{"formula": "Ca3BN3", "sg": "P4/mmm", "case": "-3.6% biaxial strain in the (001) plane", "xc": "PBEsol", "cell volume per atom [Å³/atom]": 13.6, "experimental value": "unstrained Ca3BN3 (P4/mmm): volume 14.78 Å³/atom (diffraction)"}
{"formula": "CuMo3", "sg": "Pm-3m, #221", "xc": "LDA", "cell volume per atom [Å³/atom]": 14.0}
{"formula": "TaHfC2", "sg": "P4/mmm", "xc": "WC", "cell volume per atom [Å³/atom]": 11.6}
{"formula": "NaCl-type lanthanum monosulphide", "xc": "PBE+D3(BJ)", "cell volume per atom [Å³/atom]": 24.6, "experimental value": "volume 24.24 Å³/atom (diffraction)"}
{"formula": "rutile GeO2", "sg": "P42/mnm", "xc": "PBEsol", "cell volume per atom [Å³/atom]": 9.4, "experimental value": "volume 9.26 Å³/atom (diffraction)"}
{"formula": "w-BN", "sg": "P63mc", "case": "+1.6% biaxial strain in the (11-20) plane", "xc": "PET-OMat-S (machine-learned potential)", "cell volume per atom [Å³/atom]": 6.1, "experimental value": "unstrained BN (F-43m): volume 5.91 Å³/atom (diffraction)"}
{"formula": "Ti2AlB", "sg": "P63/mmc", "xc": "r²SCAN", "cell volume per atom [Å³/atom]": 15.0}
{"formula": "ZnO", "sg": "F-43m", "case": "+2.4% uniaxial strain along [110]", "xc": "MACE-MPA-0 (machine-learned potential)", "cell volume per atom [Å³/atom]": 12.5, "experimental value": "unstrained ZnO (P63mc): volume 11.90 Å³/atom (298 K, diffraction)"}
{"formula": "L11 CuPt", "sg": "R-3m, #166", "case": "at a pressure of 3 GPa", "xc": "MEAM (force field)", "cell volume per atom [Å³/atom]": 13.6}
{"formula": "NaAlSi", "sg": "P4/nmm", "case": "+2% biaxial strain in the (001) plane", "xc": "r²SCAN", "cell volume per atom [Å³/atom]": 21.2, "experimental value": "unstrained NaAlSi (P4/nmm): volume 21.03 Å³/atom (diffraction)"}
{"formula": "Tc (technetium)", "sg": "Fm-3m, #225", "xc": "PET-OMAD-S (machine-learned potential)", "cell volume per atom [Å³/atom]": 14.1, "experimental value": "Tc (P63/mmc): volume 14.30 Å³/atom (diffraction)"}
{"formula": "half-Heusler LiZnAs", "sg": "F-43m", "case": "at 8 GPa", "xc": "PET-MAD-S 1.6+D3(BJ) (machine-learned potential)", "cell volume per atom [Å³/atom]": 15.0}
{"formula": "Ag2GeIn", "sg": "P4/mmm, #123", "xc": "PBEsol", "cell volume per atom [Å³/atom]": 18.6}
{"formula": "niobium iron antimonide half-Heusler", "xc": "rSCAN", "cell volume per atom [Å³/atom]": 17.3}
{"formula": "GeRuTi", "sg": "P4/nmm, #129", "xc": "r²SCAN", "cell volume per atom [Å³/atom]": 16.1}
{"formula": "AlAs3In2", "sg": "I-4m2, #119", "xc": "PBEsol", "cell volume per atom [Å³/atom]": 26.3}
{"formula": "HgF2 (mercury difluoride)", "sg": "Fm-3m, #225", "case": "at a pressure of 3 GPa", "xc": "PBEsol", "cell volume per atom [Å³/atom]": 13.9, "experimental value": "HgF2 (Fm-3m) at ambient pressure: volume 14.17 Å³/atom (diffraction)"}
{"formula": "cubic cadmium(II) telluride", "case": "at a pressure of 3 GPa", "xc": "PBE", "cell volume per atom [Å³/atom]": 33.7, "experimental value": "CdTe (F-43m) at ambient pressure: volume 34.01 Å³/atom (diffraction)"}
{"formula": "N3SSc4", "sg": "Pm-3m, #221", "xc": "PET-OMAD-S (machine-learned potential)", "cell volume per atom [Å³/atom]": 12.6}
{"formula": "delta-TiH2", "sg": "Fm-3m", "case": "at 3 GPa", "xc": "MACE-MPA-0 (machine-learned potential)", "cell volume per atom [Å³/atom]": 7.0, "experimental value": "TiH2 (Fm-3m) at ambient pressure: volume 7.42 Å³/atom (diffraction)"}
{"formula": "CaMg2Sb2", "sg": "P-3m1", "case": "-0.5% biaxial strain in the (0001) plane", "xc": "PET-OMat-S (machine-learned potential)", "cell volume per atom [Å³/atom]": 28.7, "experimental value": "unstrained CaMg2Sb2 (P-3m1): volume 28.51 Å³/atom (diffraction)"}
{"formula": "antifluorite dirubidium selenide", "sg": "Fm-3m, #225", "xc": "PBEsol", "cell volume per atom [Å³/atom]": 41.8, "experimental value": "volume 42.97 Å³/atom (diffraction)"}
{"formula": "NaH (sodium hydride)", "sg": "Fm-3m, #225", "xc": "PBE+D3(BJ)", "cell volume per atom [Å³/atom]": 13.2, "experimental value": "volume 14.53 Å³/atom (diffraction)"}
{"formula": "V2C (vanadium hemicarbide)", "sg": "P-3m1, #164", "xc": "PBEsol", "cell volume per atom [Å³/atom]": 10.6, "experimental value": "V2C (Pbcn): volume 10.99 Å³/atom (diffraction)"}